Calculated properties

compound  symmetry  case  functional  work function [eV]  expt.
DyCuSi  P63/mmc  (11-24) surface  r2SCAN  3.5  -
Tc$_{4}$WSi$_{3}$(211) slab  I4/mcm  -  r2SCAN  4.7  -
Nb$_{2}$InBaO$_{6}$(110) slab  Fm$\bar{3}$m  -  r2SCAN  3.2  -
AlGa$_{2}$Li(212) slab  P4/mmm  -  r2SCAN  4.0  -
α-Co(20$\bar{2}$1) slab  P6$_{3}$/mmc  -  r2SCAN  4.7  Co (P63/mmc): work function 5 eV (UPS)
SrNi2Si  R-3m  (10-14) surface, no spin  r2SCAN  3.4  -
Au$_{7}$Rb$_{3}$(010) slab  Cmmm  -  r2SCAN  3.4  -
GaAl4  R-3m  (10-17) surface  r2SCAN  4.2  -
Zr$_{2}$CS MAX phase(10$\bar{1}$0) slab  P6$_{3}$/mmc  -  r2SCAN  3.4  -
Zr$_{2}$N(0001) slab  R$\bar{3}$m  -  r2SCAN+rVV10  4.7  -
NbAs$_{2}$(20$\bar{1}$) slab  C2/m  -  r2SCAN  5.0  -
WNb$_{3}$(113) slab  Cmme  -  r2SCAN  4.5  -
Os$_{2}$LaB$_{2}$(110) slab  Fddd  -  r2SCAN  4.3  -
WC-type RuB(11$\bar{2}$1) slab  -  -  r2SCAN  4.5  -
TlBi  P21/m  (010) surface  r2SCAN  3.8  -
AlRu$_{2}$Si(331) slab  Fm$\bar{3}$m  -  r2SCAN  4.6  -
Hf$_{3}$Se$_{4}$(12$\bar{3}$1) slab  P6$_{3}$/m  -  r2SCAN  4.2  -
ScGeO(101) slab  P4/nmm  -  PBEsol  4.2  -
Ga$_{8}$CuSc$_{2}$(112) slab  P4/mmm  -  r2SCAN  4.2  -
C40 TiSi2  P6222  (11-20) surface  r2SCAN  3.8  TiSi2 (Fddd): work function 3.95 eV
YCu2Si2  I4/mmm  (101) surface  PBEsol  3.2  -
Ir$_{2}$B(10$\bar{1}$1) slab  P6$_{3}$/mmc  -  r2SCAN  5.4  -
Zr$_{2}$Hf$_{2}$CN$_{3}$(01$\bar{1}$5) slab  R$\bar{3}$m  -  r2SCAN  3.0  -
GaZn$_{2}$Nb(010) slab  Cmcm  -  r2SCAN  4.5  -
Pt$_{4}$TaHf(010) slab  Amm2  -  r2SCAN  5.1  -
Ga$_{3}$Pt$_{2}$(10$\bar{1}$0) slab  P$\bar{3}$m1  -  r2SCAN  4.5  -
Ga$_{2}$MoTa$_{8}$Hf(031) slab  Cccm  -  r2SCAN  4.0  -
Cu6Zn6Al  Fmm2  (100) surface  r2SCAN  4.6  -
CuCaP(0001) slab  P6$_{3}$/mmc  -  r2SCAN+rVV10  2.2  -
Sc2TcCo  Fm-3m  (111) surface  r2SCAN+rVV10  3.0  -
Ag$_{3}$Cs$_{2}$(100) slab  Immm  -  PBEsol  2.2  -
Ni$_{2}$MnGe$_{3}$(010) slab  Pnma  -  r2SCAN  4.8  -